Computed values

At the PBE+rVV10L level, the ilmenite-type MgGeO3 (0001) surface (space group R-3, rhombohedral) (18.3 Å thin film) shows a conduction band minimum below the vacuum level of 2.1 eV. At the PBE+D2 level, the ferroelectric NaNO2 (100) surface (5.3 Å thin film) shows a conduction band minimum below the vacuum level of 3.0 eV. According to DFT (r2SCAN), a two-dimensional structure of rhombohedral PbSnBr6 (space group R3, rhombohedral) (1L) (remark: doubtful) has a conduction band minimum below the vacuum level of 5.2 eV. At the HSE06@PBE level, the monoclinic InGa3P2As2 (010) surface (space group Cm, monoclinic) (4.0 Å thin film) shows a conduction band minimum below the vacuum level of 3.4 eV. According to rev-vdW-DF2, the monoclinic ScAl5N6 (010) surface (space group C2/m, monoclinic) (8.8 Å thin film) has a conduction band minimum below the vacuum level of 4.0 eV. According to DFT (PBEsol), the tetragonal YOF (100) surface (7.6 Å thin film) has a conduction band minimum below the vacuum level of 1.3 eV. At the DFT (PBEsol) level, the B2 CsH (110) surface (13.6 Å thin film) shows a conduction band minimum below the vacuum level of 0.7 eV. According to DFT (LDA), a (001) slab of TiO2(B) (12.5 Å thin film) has a conduction band minimum below the vacuum level of 4.7 eV. When TiO2 (phase not stated) is measured, the electron affinity is 4.1 eV (from conduction band minimum versus vacuum). According to r2SCAN+D3(BJ)-ATM, a two-dimensional structure of beta-InSe (space group P63/mmc, hexagonal) (1L) has a conduction band minimum below the vacuum level of 4.2 eV. Experimentally, InSe (layered, R3m) has an electron affinity of 4.45 eV (few layers). At the PBE0@PBE level, the trigonal Ga3PAs2 (11-20) surface (space group P3m1, trigonal) (3.9 Å thin film) shows a conduction band minimum below the vacuum level of 3.0 eV. According to rVV10, a two-dimensional structure of orthorhombic GeS (number of layers: 4) has a conduction band minimum below the vacuum level of 3.6 eV. As measured, GeS (Pnma) has an electron affinity of 4.11 eV (photoemission ionisation energy minus band gap). At the DFT (PBEsol) level, the hexagonal ordered Si0.5Ge0.5 (10-10) surface (space group P63mc, hexagonal) (slab thickness 13.6 Å, H-passivated) shows a conduction band minimum below the vacuum level of 3.8 eV. At the HSEsol level, the 4H-Ge (0001) surface (slab thickness 6.7 Å, H-passivated) shows a conduction band minimum below the vacuum level of 3.8 eV. According to rev-vdW-DF2, the (110) surface of SnSi2 (space group Imma) (9.7 Å film, hydrogen-capped) has a conduction band minimum below the vacuum level of 3.5 eV. According to r2SCAN+D3(BJ), a two-dimensional structure of monoclinic ordered MoSe1.25S0.75 (space group Cm, monoclinic) (1L) (remark: doubtful) has a conduction band minimum below the vacuum level of 4.0 eV. According to DFT (PBEsol), a (100)-oriented film of HfO2 (about 8 Å thick, with sulfur in place of the outermost oxygen) has a conduction band minimum below the vacuum level of 5.1 eV.